- BiSnSbTe4, 2D slab, bilayer, 180° twist, Te above subsurface Te: HSEsol computed electronic band gap 0.70 eV
- orthorhombic SnGeS2 (Cmc21): r2SCAN computed electronic band gap 0.76 eV
- LaThAg4 (P6/mmm), 1 + 1 superlattice: AM05 computed electronic band gap 0.00 eV
- trigonal Zn3CdSe2Te2 (P3m1): B3LYP computed electronic band gap 1.15 eV
- BaSrZr2O6 (Pmma), 2 + 2 superlattice: HSE06 computed electronic band gap 4.70 eV
- NiBr2, 2D slab, bilayer, parallel stacking, Br above subsurface Br: PBE computed electronic band gap 0.71 eV
- WFe2Al (Fm-3m): PBE computed electronic band gap 0.00 eV
- cubic TiBaO3: PBEsol computed electronic band gap 1.77 eV [lab value: band gap 3.41 eV (thermal gap from high-temperature equilibrium conductivity (above 600 C), conductivity minimum vs PO2)]
- orthorhombic CaBrCl (P21212), superlattice with 2/2 periodicity: r2SCAN computed electronic band gap 5.39 eV
- tetragonal LiKTe (P4/nmm): HSE06 computed electronic band gap 3.38 eV
- orthorhombic Ni3Pt3CoMn (Pmm2), superlattice with 1/1 periodicity: PBE computed electronic band gap 0.00 eV
- tetragonal SnTiO4 (I-4m2), superlattice with 1/1 periodicity: HSE06 computed electronic band gap 3.91 eV
- trigonal Hg2ZnSTe2 (P3m1): PBE computed electronic band gap 0.00 eV
- rhombohedral NiCoSi2Ge2 (R-3m), superlattice with 4/4 periodicity: PBEsol computed electronic band gap 0.00 eV
- monoclinic Co8RuPd (P2/c), superlattice with 2/2 periodicity: r2SCAN computed electronic band gap 0.00 eV
- monoclinic SiGeN2O (Cm), superlattice with 1/1 periodicity: PBE0@PBE computed electronic band gap 5.98 eV
- rhombohedral Pb2SeTe (R-3m): r2SCAN computed electronic band gap 0.72 eV [lab value: PbSe0.5Te0.5 (alloy, Fm-3m): band gap 0.3 eV (300 K, optical gap)]
- hexagonal Sn2Mn3V3 (P-6m2): r2SCAN (remark: doubtful) computed electronic band gap 0.00 eV
- rhombohedral MgCdAsI (R3m): AM05 computed electronic band gap 0.20 eV
- trigonal LaGdO3 (P3m1): PBE computed electronic band gap 3.32 eV
- tetragonal MoGeSi (I4mm): r2SCAN computed electronic band gap 0.00 eV
- monoclinic CdPb3Te4 (C2/m): GLLB-SC computed electronic band gap 0.80 eV
- orthorhombic LaTeBr (Pnma): HSE06 computed electronic band gap 1.40 eV
- face-centered cubic Au: LDA computed electronic band gap 0.00 eV [lab value: band gap 0 eV (a metal, no gap)]
- orthorhombic ZnCd2S2Te (Imm2): HSE06@PBE computed electronic band gap 1.20 eV
- monoclinic Ga4P2AsSb (Cm): HSE06@PBE computed electronic band gap 0.76 eV
- MgI2, 2D slab, 2L, θ = 180°, I atop I: LDA computed electronic band gap 3.36 eV
- AlFe2 (Fd-3m): PBE computed electronic band gap 0.00 eV
- trigonal MnCdO2 (P3m1): HSE06 (remark: not the ground state) computed electronic band gap 0.00 eV
- hexagonal Ni2Fe (P-6m2): WC computed electronic band gap 0.00 eV
- tetragonal Zn2Al2Ni3Mn (P4/mmm), superlattice with 4/4 periodicity: PBEsol computed electronic band gap 0.00 eV
- Bi2Te3, 2D slab: HSEsol computed electronic band gap 1.53 eV